Simulation summary

Within r²SCAN, Ti₂Co in I4/mcm is found to have a volume of 14.7 Å³ per atom. In the lab, Ti2Co (Fd-3m) shows a volume of 12.70 Å³/atom (diffraction).

Sc₆Sb₂P in P6̄2m was studied in OFR2, where its formation energy equals -0.93 eV per atom.